Computed values

r²SCAN+rVV10 gives Rb₃PrEr₂S₆ (C2/m) an average volume of rubidium atoms by Bader partitioning of 27.3 Å3, an average volume of praseodymium atoms by Bader partitioning of 19.8 Å3, an average volume of erbium atoms by Bader partitioning of 15.1 Å3 and an average volume of sulfur atoms by Bader partitioning of 32.8 Å3.

r²SCAN+rVV10 predicts that AgCu2SbTe4 (I-42m) has a shear modulus G of 17.8 GPa, a Young's modulus of 47.9 GPa, a Poisson's ratio ν of 0.35, a crystal density of 6.20 g cm⁻³, a bulk modulus (K) of 53.0 GPa and a universal anisotropy index A^U of 0.86.

r²SCAN predicts that K₃NbSe₄ (Pnma) has an Eg (r2SCAN, no SOC) of 2.15 eV.

r²SCAN predicts that Ti₆Zn₅In (Immm) has a worst-axis ρ0λ of 24.3 ×10⁻¹⁶ Ω m² and a transport spin polarization Pt of -14 %.

HSE predicts that KCoBr₂F (P2₁/m) has a calculated minimum direct band gap of 4.16 eV.

r²SCAN gives Na₃CrV₃S₈ (R3m) an atomic volume of 18.6 Å³/atom.

r²SCAN with spin–orbit coupling predicts that Li₂GaAlS₄ (I4̄) has a valence-band spin splitting of 0.00 meV, a linear-in-k valence-band spin-splitting parameter of 0.05 eV Å and an energy separation of the spin-split conduction bands of 0.00 meV.

r²SCAN with spin–orbit coupling predicts that KSbBr₆ (P4₂/m) has a valence-band spin splitting of 0.00 meV, a linear-in-k valence-band spin-splitting parameter of 0.00 eV Å, an energy separation of the spin-split conduction bands of 0.00 meV and a conduction-band spin-splitting constant α of 0.00 eV Å.

HSE gives Bi₃In₃Se₈ (R3̄m) a calculated electronic band gap of 0.00 eV.

r²SCAN predicts that SrCo₂AsN (Cmcm) has a plasma frequency of 1.87 eV, an rms band velocity at the Fermi level of 2.00 ×10⁵ m/s, a resistivity–mean free path product (ρλ) of 29.5 ×10⁻¹⁶ Ω m², a minimum plasma energy ħω_p of 1.74 eV, a maximum plasma energy ħω_p of 2.11 eV and a ρλ product along the best axis of 22.2 ×10⁻¹⁶ Ω m².

r²SCAN gives PtCu₂Zn (Pmmn) a real dielectric function ε1(633 nm) of -8.9 and an imaginary part of the relative permittivity at 633 nm of 18.

r²SCAN gives Y₈Pd₂Au (C2/m) a DOS(EF) of 0.98 per eV per atom.

r²SCAN gives Ca2LaVN4 (Pmn21) an avg. Bader charge (Ca) of 1.46 e, an avg. Bader charge (La) of 1.86 e, an avg. Bader charge (V) of 1.93 e and an avg. Bader charge (N) of -1.68 e.

r²SCAN gives RhHg₂ (P4/mmm) an unscreened intraband plasma energy of 5.30 eV, an unscreened plasma energy (minimum over polarisation directions) of 4.75 eV, a negative of the ratio of the real to the imaginary part of the permittivity at 633 nm of 0.25, an absorptance averaged over the solar spectrum in the opaque limit of 42 %, a luminous transmittance of a 10 nm thick film of 52 % and a mean ε2 over 800–2500 nm (interband only, no Drude term) of 21.

r²SCAN gives Sr2NiPdP2 (P-6m2) an optical reflectivity R at 450 nm of 43 %, an optical reflectivity R at 550 nm of 44 %, an optical reflectivity R at 633 nm of 52 % and an optical reflectivity R at 650 nm of 54 %.

r²SCAN+rVV10 gives KGaI4 (P21/c) an atomic volume of 41.8 Å³/atom. In the lab, it shows a volume of 43.47 Å³/atom (diffraction).

r²SCAN predicts that NdGaO3 (Pnma) has a 44 component of the elastic stiffness tensor in Voigt notation of 106 GPa, a 55 component of the elastic stiffness tensor in Voigt notation of 78.8 GPa and a 66 component of the elastic stiffness tensor in Voigt notation of 118 GPa.

r²SCAN gives Sc₆C₂O₂N (C2/m) an avg. Bader charge (Sc) of 1.67 e, an avg. Bader charge (C) of -2.21 e, an avg. Bader charge (O) of -1.53 e and an avg. Bader charge (N) of -1.94 e.

r²SCAN+U gives Li2FeSnO4 (C2/c) a Néel transition temperature of 6.8 K, a magnetic transition temperature from mean-field theory (MFT) of 10 K, a ΘCW of -15 K, a spin-wave bandwidth of 1.9 meV, a speed of the fastest magnons of 0.97 km s⁻¹ and a minimum magnon velocity v_min of 0.24 km s⁻¹.

r²SCAN+rVV10 gives C₂₀H₁₄ClNO₂ (P1̄) a n(N 2p) per atom summed over filled states of 3.5, a VBM-referenced center of mass of the occupied N 2p partial DOS of -4.28 eV, a n(Cl 3p) per atom summed over filled states of 5.1 and a VBM-referenced center of mass of the occupied Cl 3p partial DOS of -3.55 eV.

r²SCAN predicts that CePt₂Zn (P6₃/mmc) has a magnetization M of 0.00 μB/atom.

r²SCAN predicts that RuSi₄P₄ (P1) has a ΔE(VB1–VB2) of 0.19 eV.

r²SCAN gives LaZrTaN₃ (P2₁/m) an imaginary part of the dielectric constant due to interband transitions at 3 eV of 9.3 and an imaginary part of the dielectric constant due to interband transitions at 5 eV of 6.0.

r²SCAN+rVV10 predicts that Li₂MgI₂Br₂ (Cmmm) has a heat of formation of -1.50 eV per atom.